compound; symmetry; functional; remark; calculated bandgap [eV]; experiment
Tl2BeF4; Pnma; HSE06 hybrid DFT; -; 5.42; -
I6LaPr; Amm2; HSE06 hybrid DFT; 4f levels left out; 2.58; -
HgAl2Cl8; C2/c; HSE06 hybrid DFT; -; 3.95; -
HNdOSe; P2_1/m; HSE06 hybrid DFT; 4f levels left out; 3.02; -
Ba3FeSe6U; R-3c; HSE06 hybrid DFT; -; 1.90; -
CaLa2S4; Pnma; HSE06 hybrid DFT; -; 2.62; CaLa2S4 (Th3P4 type, I-43d): band gap 2.7 eV (powder)
BiClTe; P6_3mc; HSE06 hybrid DFT; -; 1.81; band gap 0.7 eV (polar hexagonal layered, optical spectroscopy)
K2LiPa3S8; Cm; HSE06 hybrid DFT; -; 0.69; -
Br2NbS2; P-1; HSE06 hybrid DFT; -; 2.43; -
FLaSe; P6_3/mmc; r2SCAN meta-GGA; -; 2.14; band gap 2.81 eV (powder, diffuse reflectance)
DyMoO6Sr2; P2_1/c; HSE06 hybrid DFT; 4f levels left out; 1.21; -
Sr5Si2N6; C2/c; HSE06 hybrid DFT; -; 2.48; -
Al2CaMgPt2; P-3m1; r2SCAN meta-GGA; -; 0.00; -
BiClF2; Cmcm; HSE06 hybrid DFT; -; 4.54; -
Co7(TeO3)4Br6; C2/c; HSE06 hybrid DFT; -; 3.82; -
PdRh5Ta6; Immm; r2SCAN meta-GGA; -; 0.00; -